{"formula": "HgFe2NbO6", "sg": "Immm", "xc": "r2SCAN+U", "theoretical minimum direct energy gap [eV]": 2.31}
{"formula": "Rb2BaC4", "sg": "P-3m1", "xc": "r²SCAN", "magnetic moment [μB per atom]": 0.00}
{"formula": "calcium titanium oxide", "sg": "Fd-3m", "xc": "r²SCAN", "magnetic moment [μB per atom]": 0.00}
{"formula": "α-caesium molybdate", "experimental value": "volume = 23.15 Å³/atom (diffraction)", "xc": "r2SCAN+U", "average volume per atom [A^3/atom]": 23.2}
{"formula": "Ni3AuAs8", "sg": "R-3", "xc": "r²SCAN", "average volume per atom [A^3/atom]": 16.8}
{"formula": "Hg7F12", "sg": "P4/mmm", "xc": "r²SCAN", "ρ [g/cm3]": 9.37, "decomposition energy (negative if stable) [meV per atom]": 17, "E_coh per atom [eV per atom]": 2.27}
{"formula": "cobalt(III) fluoride", "sg": "R-3c", "xc": "r2SCAN+rVV10", "theoretical minimum direct energy gap [eV]": 1.12}
{"formula": "BaNdMo2O6", "sg": "P4/mmm", "case": "no spin", "xc": "GGA-PBE", "ρ [g/cm3]": 7.23, "D(E_F) [per eV per atom]": 0.50}
{"formula": "Hf4Ir3", "sg": "I-43d", "xc": "GGA-PBE", "formation energy from the elements [eV per atom]": -0.63}
{"formula": "Li3AlS3", "sg": "C2", "xc": "r2SCAN+rVV10", "average volume per atom [A^3/atom]": 17.8}
{"formula": "LaSc2S4", "sg": "Cmcm", "xc": "r2SCAN+rVV10", "average volume per atom [A^3/atom]": 21.0}
{"formula": "RbFeSeBr2", "sg": "Pbcm", "xc": "r2SCAN+rVV10", "magnetic moment [μB per atom]": 0.00}
{"formula": "Na2VSiO5", "sg": "P4/nmm", "xc": "r2SCAN+U", "average volume per atom [A^3/atom]": 11.6}
{"formula": "CsTaS4", "sg": "Cmcm", "xc": "r2SCAN+rVV10", "formation energy from the elements [eV per atom]": -1.03}
{"formula": "Rb2CoPdCl6", "sg": "Fm-3m", "xc": "r2SCAN+U+rVV10", "average volume per atom [A^3/atom]": 23.9}
{"formula": "LaAlO3", "sg": "I4/mcm", "experimental value": "LaAlO3 (rhombohedral perovskite, R-3c): density = 6.51 g/cm³", "xc": "r²SCAN", "ρ [g/cm3]": 6.52, "decomposition energy (negative if stable) [meV per atom]": -70, "E_coh per atom [eV per atom]": 6.83}
{"formula": "Ca2ZnN2", "sg": "I4/mmm", "experimental value": "optical gap = 1.6 eV (roughly, an indirect gap, at 300 K, by diffuse reflectance, on a polycrystal)", "xc": "HSE", "theoretical VBM–CBM gap [eV]": 1.67}
{"formula": "CsAu2As", "sg": "P4/nmm", "xc": "r²SCAN", "average volume per atom [A^3/atom]": 30.7}
{"formula": "YMnGe", "sg": "Pnma", "xc": "r²SCAN", "ρ [g/cm3]": 5.99, "E_coh per atom [eV per atom]": 4.45, "D(E_F) [per eV per atom]": 0.50}
{"formula": "K2Cu2ZnO4", "sg": "I4/mmm", "xc": "r²SCAN", "formation energy from the elements [eV per atom]": -1.10}
{"formula": "sodium orthotantalate", "sg": "P2/c", "xc": "r2SCAN with spin-orbit coupling", "valence-band-edge spin splitting calculated with r²SCAN [meV]": 0.000, "Rashba spin-orbit coupling strength at the top of the valence band in r2SCAN [eV Å]": 0.00, "CB-edge spin splitting Δ_c from r2SCAN [meV]": 0.000, "CBM Rashba splitting parameter calculated with r²SCAN [eV Å]": 0.00, "valley splitting at the valence band maximum (r2SCAN) [meV]": 0.000}
{"formula": "AgGaSeS", "sg": "P21/c", "xc": "GGA-PBE", "formation energy from the elements [eV per atom]": -0.40}
{"formula": "KRaGaTe5", "sg": "I4/mcm", "xc": "r2SCAN+rVV10", "theoretical VBM–CBM gap [eV]": 0.83}
{"formula": "Sc6GaAl", "sg": "P-6m2", "xc": "GGA-PBE", "average volume per atom [A^3/atom]": 21.5}
{"formula": "CaOs2B2", "sg": "Fdd2", "xc": "r²SCAN", "formation energy from the elements [eV per atom]": -0.31}
{"formula": "Li2AuBr3", "sg": "C222", "xc": "HSE", "theoretical minimum direct energy gap [eV]": 3.21, "ρ [g/cm3]": 4.45}
{"formula": "Mg4Bi3", "sg": "I-43d", "xc": "r2SCAN+rVV10", "ρ [g/cm3]": 6.71, "E_coh per atom [eV per atom]": 2.35, "D(E_F) [per eV per atom]": 0.633}
{"formula": "iron disilicide", "sg": "C2/m", "experimental value": "FeSi2 (Cmce): density = 4.74 g/cm³", "xc": "r²SCAN", "ρ [g/cm3]": 5.15, "decomposition energy (negative if stable) [meV per atom]": 136, "E_coh per atom [eV per atom]": 4.81, "D(E_F) [per eV per atom]": 0.33}
{"formula": "CoUTiO6", "sg": "P312", "xc": "r2SCAN+U", "maximum local moment m_max [μ_B]": 2.58, "μ_0M [T]": 0.00, "energy of the lowest non-ferromagnetic order relative to the ferromagnetic state [meV per magnetic atom]": -1}
{"formula": "NaLiBa2H6", "sg": "Fm-3m", "xc": "r²SCAN", "ρ [g/cm3]": 3.71, "E_coh per atom [eV per atom]": 2.62}
{"formula": "Hf5CrTe2", "sg": "I4/mcm", "xc": "r2SCAN+rVV10", "maximum local moment m_max [μ_B]": 1.67, "μ_0M [T]": 0.00, "absolute spin polarisation at the Fermi level [%]": 0.0, "energy of the lowest non-ferromagnetic order relative to the ferromagnetic state [meV per magnetic atom]": -8.9}
{"formula": "Li2CuGeO4", "sg": "I-42m", "xc": "r²SCAN", "formation energy from the elements [eV per atom]": -1.73}